We ran HSE12s on Ti₂Co₃Al (space group P4/mmm) (remark: doubtful) and found that its density of states within about 0.2 eV of the Fermi level is 0.378 states/eV per atom, its spin polarisation near the Fermi level is 35.72 % and its largest spin moment on one atom is 1.777 μB.

Measurements on NiGe (Pnma) find a volume of 13.40 Å³/atom (diffraction). When nickel germanide (NiGe) (space group C2/m) is calculated with MACE-MPA-0 (machine-learned potential), the volume is 13.6 Å³ per atom.

We ran PBEsol on rubidium uranate (Rb₂UO₄) (space group I4/mmm) and found that its computed band gap is 1.92 eV.

When PbCdTe₂ (space group P3m1) is calculated with r2SCAN, the computed band gap is 1.05 eV.

We ran PET-OMat-S (machine-learned potential) on FeCoPd₆ (space group P4/mmm) and found that its volume is 14.6 Å³ per atom.

When CdCr₂GeO₆ (space group R3) is calculated with r2SCAN, the magnetic moment is 0.60 μB per atom.

We ran r2SCAN on Cr₂SnC (space group R3m) and found that its formation energy is 0.09 eV per atom.

Measurements on Ca3Co2O6 (R-3c) find a band gap of 1.55 eV (film, 100 nm, optical absorption). When Ca3Co2O6 (space group R-3c) is calculated with v2-sregTM, the computed band gap is 0.00 eV.

We ran r2SCAN on NiCdF6 (space group R-3) (+1% uniaxial strain along [0001]) (remark: doubtful) and found that its electron effective mass is 3.83 electron masses.

We ran PBEsol on GdYP₂ (space group R3̄m) and found that its formation energy is -1.66 eV per atom.

We ran LDA on C₁₀H₆Tl₂F₄N₄ (space group C2/m) (under 3 GPa) and found that its electron effective mass is 1.42 electron masses.

We ran HSE06 on In₂AlGa₂P₄As (space group Cm) (+1.2% [100] uniaxial strain) and found that its computed band gap is 1.85 eV.

When Ba₂Ag₂SnSe₄S (space group Cm) is calculated with PBEsol, the density of states within about 0.2 eV of the Fermi level is 0.171 states/eV per atom.

We ran TM on CoNi2Ga (space group P4/mmm) (-3% biaxial strain in the (001) plane, other dimensions held) and found that its density of states within about 0.2 eV of the Fermi level is 0.931 states/eV per atom, its mean Fermi velocity is 2.199 10⁵ m/s, its spin polarisation near the Fermi level is -73.86 %, its largest spin moment on one atom is 1.317 μB, its energy relative to the unstrained cell is 30.68 meV/atom and its mean in-plane stress, positive in tension is -12.84 GPa.

When ScTa₄Fe₅ (space group P4/mmm) is calculated with MACE-MPA-0 (machine-learned potential) (remark: without LO-TO splitting), the highest zone-center phonon is 223 cm⁻¹.

When CuTiN₂ (space group Pnma) is calculated with r2SCAN, the formation energy is -0.77 eV per atom.

When RuCoSi₄ (space group R3̄m) (under 10 GPa) is calculated with r2SCAN, the change in volume is -4.586 %.

When SeS (space group P1) is calculated with LDA, the electron effective mass is 0.78 electron masses.

When Mg₂Pt₉Au (space group P4/mmm) is calculated with HSE06, the density of states within about 0.4 eV of the Fermi level is 0.607 states/eV per atom, the shear modulus (Hill average) is 64.09 GPa, the Young's modulus (Hill average) is 175.0 GPa, the elastic constant C11 is 280.0 GPa, the elastic constant C12 is 190.2 GPa and the elastic constant C13 is 180.5 GPa.

When FeAgO₄ (space group I4̄) (+1.6% biaxial strain parallel to (100), zero out-of-plane strain) is calculated with HSE06 (remark: doubtful), the computed band gap is 0.64 eV.

When HfZr₂Pd₄As₄ (space group Pm) is calculated with PBEsol, the formation energy is -0.88 eV per atom.

We ran HSE06 on LiIn7 (space group Fm-3m) (remark: doubtful) and found that its density of states within about 0.2 eV of the Fermi level is 0.385 states/eV per atom.

When RbCoO6I (space group P312) is calculated with MACE-MPA-0 (machine-learned potential), the elastic constant C44 is 10.17 GPa, the Poisson's ratio (Hill average) is 0.280, the longitudinal speed of sound in a polycrystal is 3.954 km/s, the transverse speed of sound in a polycrystal is 2.186 km/s and the elastic Debye temperature is 290.7 K.

When Fe3PdNi12 (space group P4/mmm) (+4.5% shear strain between [001] and [110]) is calculated with PET-OMat-S (machine-learned potential), the energy relative to the unstrained cell is 8.858 meV/atom and the shear stress is 5.608 GPa.